Simulation summary

Crystal & Symmetry & System & measured & Functional & Volume [Å3/atom] \\
\hline
Ga$_6$NP$_5$ & Pmm2 & - & - & DFT (LDA) & 18 \\
Nb$_2$NiSi$_2$ & Immm & - & - & r²SCAN+rVV10 & 14 \\
Ti$_2$NbAl$_3$ & Cmmm & - & - & optB86b-vdW & 16 \\
YNi2Cu4 & I4/mmm & - & - & HISS & 14 \\
phenacite-type germanium nitride & - & at 10 GPa & - & r²SCAN+D3(BJ)-ATM & 12 \\
Ag$_2$HgSnS$_2$Se$_2$ & Fmm2 & -1.2% biaxial strain in the (001) plane & - & DFT (r2SCAN) & 26 \\
PdAg$_3$Zn$_4$ & P4/mmm & - & - & DFT (LDA) & 14 \\
purple plague (AuAl$_2$) & - & - & volume = 18.00 Å³/atom (diffraction) & LAK & 18 \\
CsVN$_2$ & Fd-3m & - & - & DFT (r2SCAN) & 18 \\
WNi$_2$Ag & P4/mmm & - & - & DFT (r2SCAN) & 13 \\
half-Heusler HfPdSn & F-43m & at 0.5 GPa & HfPdSn (F-43m) at ambient pressure: volume = 20.83 Å³/atom (diffraction) & MACE-MPA-0+D3(BJ) (machine-learned potential) & 21 \\
ScMnNiRh & Pmmm & - & - & HSE12s & 15 \\
chalcopyrite ZnSnN2 & I-42d & at 5 GPa & - & DFT-PBEsol & 13 \\
orthorhombic palladium monosilicide & - & - & volume = 14.51 Å³/atom (diffraction) & HSE03 & 15 \\
La2RuSe & R-3m & - & - & MACE-MPA-0 (machine-learned potential) & 27 \\
HfOTe & P4/nmm & - & - & MS0 & 20 \\